Calculated properties

Task: estimate the DSH+SOC result for AlAgSiSe$_{4}$ [I-4].
Answer: calculated direct band gap 3.616 eV

Q: What does DD-PBE0 give for NbBi$_{2}$KO$_{6}$ [R3]?
A: The calculated energy gap is 4.36 eV.

Task: estimate the BEEF-vdW result for C$_{12}$H$_{36}$Cl$_{12}$O$_{6}$S$_{6}$Tc$_{3}$ [P-1] (remark: doubtful).
Answer: directionally averaged hole effective mass (harmonic mean) 6.443 m_0

Task: estimate the LDA+U result for RhAgCs$_{2}$F$_{6}$ [Fm-3m] (remark: without LO-TO splitting).
Answer: ω$_{max}$(Γ) 512 1/cm

Task: estimate the DFT-PBEsol result for YbAsO$_{4}$ [I4$_{1}$/amd] ([001] axis strained uniaxially by -3%).
Answer: atomic volume 12.4 Å³/atom
Experiment gives unstrained YbAsO4 (I41/amd) a volume of 12.64 Å³/atom (293 K, diffraction).

Q: What does mBEEF give for MgLaNi2As2 [P-3m1]?
A: The density of states within about 0.2 eV of the Fermi energy is 0.465 states/eV per atom.

Task: estimate the DFT-HSE06 result for KAg2AsO4 [I222].
Answer: atomic volume 15.8 Å³/atom
Experiment gives KAg2AsO4 (I-42m) a volume of 15.42 Å³/atom (293 K, diffraction).

Q: What does DFT-HSE06 give for Pt$_{2}$Hf [I4/mmm] (remark: without LO-TO splitting)?
A: The ω$_{max}$(Γ) is 157 1/cm.

Task: estimate the HSEsol result for Ti3Si5C8 [P3m1].
Answer: calculated direct band gap 1.839 eV

Task: estimate the DFT (LDA) result for ordered Ba$_{0.25}$Sr$_{0.75}$AuPb [C2/m].
Answer: density of states within about 0.4 eV of the Fermi energy 0.554 states/eV per atom

Q: What does DFT-PBEsol give for InBr [Cmcm] (-4.5% (010) biaxial strain)?
A: The E(ε) − E(0) is 18.88 meV/atom and the mean in-plane stress σ$_{∥}$ (positive = tensile) is -2.115 GPa.

Q: What does PBEsol+DMFT give for MoGe$_{2}$ [P6$_{2}$22]?
A: The largest persistent d-electron local moment in the paramagnet is 0.000 μB, the max. d-shell μ$_{inst}$ is 1.726 μB and the ratio of the quasiparticle effective mass to the band mass is 1.073.

Task: estimate the DFT-PBEsol result for Al$_{2}$Ga$_{4}$PSb$_{5}$ [P3m1].
Answer: E$_{f}$ -0.13 eV/atom

Q: What does DFT-HSE06 give for stannite ZnCu$_{2}$SiTe$_{4}$ ([110] axis strained uniaxially by +1.5%)?
A: The atomic volume is 27.0 Å³/atom.

Task: estimate the mBEEF result for Mo$_{3}$NbTa$_{2}$ [R-3m].
Answer: E$_{f}$ 0.08 eV/atom

Task: estimate the DFT-PBEsol result for Hg2Zn3S4Se [I-4m2] (remark: doubtful).
Answer: average ε$_{∞}$ 8.830 and orientationally averaged refractive index in the long-wavelength limit 2.972

Q: What does DFT-HSE06 give for In$_{7}$AsSb$_{6}$ [I-4m2] (remark: doubtful: the gap is so narrow that the bands may be inverted)?
A: The directionally averaged hole effective mass (harmonic mean) is 0.039 m_0.

Q: What does PET-OMat-S (machine-learned potential) give for Zr2Ta2NbCo [C2/m]?
A: The minimum optical phonon frequency ω$_{min}$ at the Γ point (imaginary modes negative) is 55.73 1/cm.

Q: What does DFT-HSE06 give for InAl3P2SbAs [Cm] (-1% biaxial strain in the (100) plane)?
A: The longest As–neighbour distance in the first coordination sphere is 2.482 angstrom and the strain perpendicular to the (100) plane is 0.526 %.

Q: What does DFT-r2SCAN give for Sr6AgPt [R-3]?
A: The atomic volume is 45.3 Å³/atom.

Q: What does DFT-r2SCAN give for cubic VCaO$_{3}$?
A: The atomic volume is 10.8 Å³/atom.

Q: What does r²SCAN+D3(BJ) give for SO$_{2}$ [P2$_{1}$]?
A: The E$_{f}$ is -1.13 eV/atom.

Q: What does rev-vdW-DF2 give for P$_{4}$SeO$_{7}$ [P-1] (at 4 GPa) (remark: doubtful)?
A: The effective mass of electrons is 0.79 m_0.

Q: What does GLLB-SC give for ordered PbCdS$_{0.5}$Se$_{1.5}$ [Cm] (at 4.5 GPa)?
A: The directionally averaged hole effective mass (harmonic mean) is 0.497 m_0.